DFT results

PET-OMat-S (machine-learned potential) gives AlNb₃C₂ [#194] an average volume per atom of 13.7 Å^3/atom.
PET-OMAD-S (machine-learned potential) predicts that Hf2Zr3N5 [R-3m] (+1% uniaxial strain along [010]) has an average volume per atom of 11.7 Å^3/atom.
PBE gives lead chloride (PbCl₂) [#225] (uniaxial strain ε = +1.5% along [110]) an average volume per atom of 29.4 Å^3/atom. As measured, unstrained PbCl2 (Pnma) has a volume of 25.91 Å³/atom (diffraction).
PBE predicts that face-centered cubic cobalt (spin-unpolarized) has an average volume per atom of 10.3 Å^3/atom. Experiment gives Co (Fm-3m) a volume of 11.17 Å³/atom (diffraction).
SevenNet-l3i5 (machine-learned potential) predicts that AlMo₂ [#225] has an average volume per atom of 18.4 Å^3/atom.
PET-OMat-S (machine-learned potential) gives Cd₃Na₂Te₄ [#215] (pressurized to 0.5 GPa) an average volume per atom of 34.9 Å^3/atom.
rev-vdW-DF2 predicts that alpha-GeSe [Pnma] (-3% biaxial strain in the (100) plane) has an average volume per atom of 22.4 Å^3/atom. As measured, unstrained GeSe (Pnma) has a volume of 22.91 Å³/atom (diffraction).
PBE predicts that ZnZr₄GeC₂ [#187] (uniaxial strain ε = -1.2% along [11-20]) has an average volume per atom of 16.8 Å^3/atom.
PBEsol gives TlGaPAs [Pmm2] (-1.5% biaxial strain in the (001) plane) an average volume per atom of 24.4 Å^3/atom.
PBE+U predicts that Ag₃Gd₂RbTe₅ [#63] has an average volume per atom of 31.7 Å^3/atom. As measured, it has a volume of 30.57 Å³/atom (293 K, diffraction).
PBE predicts that Fe3GeS4O [P-6m2] (-1.2% biaxial strain in the (0001) plane) has an average volume per atom of 16.9 Å^3/atom.
SevenNet-0 (machine-learned potential) gives CrSe [P63/mmc] (remark: not the ground state) an average volume per atom of 19.2 Å^3/atom. Experiment gives it a volume of 17.69 Å³/atom (diffraction).